Computed values

| Crystal | Symmetry | System | Method | Remark | Result | observed |
|---|---|---|---|---|---|---|
| silver indium telluride | P-4m2 | - | PET-OMat-S (machine-learned potential) | without LO-TO splitting | top zone-centre optical mode 162 cm^-1 | AgInTe2 (I-42d): highest zone-centre phonon = 168 cm⁻¹ (far-infrared reflectivity) |
| CuPbAs | P42/mmc | - | optB88-vdW | - | cell volume per atom 28 Å³ per atom | - |
| Ga<sub>4</sub>SbAs<sub>2</sub>P | P-42m | - | GW (G₀W₀@PBE) | - | theoretical E<sub>g</sub>^dir 0.752 eV | - |
| In<sub>2</sub>AlN<sub>3</sub> | P3m1 | - | DFT-r2SCAN | - | frequency of the lowest Γ-point optical mode (negative values denote imaginary frequencies) 49.89 cm^-1 | - |
| YTlSSe | R3m | - | DFT-PBE | - | theoretical electronic band gap 1.4 eV | - |
| ordered In<sub>0.5</sub>Al<sub>0.5</sub>Sb | P-4m2 | -0.75% isotropic strain within the (001) plane | TPSS | - | E(ε) − E(0) 0.920 meV/atom; mean in-plane stress (negative in compression) -0.522 GPa | - |
| YSc<sub>3</sub>O<sub>6</sub> | R3 | +1.6% uniaxial deformation along [0001] | SevenNet-0+D3(BJ) (machine-learned potential) | - | E(ε) − E(0) 1.473 meV/atom; uniaxial stress (tension positive) 2.273 GPa | - |
| VSnS<sub>2</sub>Se<sub>2</sub> | P3m1 | +1.6% isotropic strain within the (0001) plane | LDA (VWN) | - | DOS within ~0.2 eV of E<sub>F</sub> 0.465 states/eV per atom; spin polarization near E<sub>F</sub> 77.47 %; highest spin magnetic moment among all atomic sites 1.135 μB | - |
| SnReTeO<sub>8</sub> | P3m1 | - | PBE+D3(BJ) | - | cell volume per atom 17 Å³ per atom | - |
| water | I4<sub>1</sub>/amd | - | rev-vdW-DF2 | - | cell volume per atom 6 Å³ per atom | volume = 6.20 Å³/atom (diffraction) |
| IGZO | R3m | - | DFT-PBEsol | - | energy per atom with Imma (form 1) set to zero -22.35 meV/atom | - |
| MgCdSnGeO6 | R3 | - | TASK | - | theoretical electronic band gap 3.1 eV | - |
| AgInBi<sub>2</sub> | P-6m2 | in the AgInSn<sub>2</sub> lattice | SCAN | - | theoretical electronic band gap 0.0 eV | - |
| PbGe<sub>3</sub> | Cm | - | DFT-r2SCAN | - | DOS within ~0.4 eV of E<sub>F</sub> 0.125 states/eV per atom | - |
| anti-CdI2-type Ti2O | P-3m1 | - | GFN1-xTB (tight binding) | - | cell volume per atom 13 Å³ per atom | - |
| YScAlN<sub>3</sub> | Imm2 | +2.4% isotropic strain within the (001) plane | mBJ | - | theoretical E<sub>g</sub>^dir 2.210 eV | - |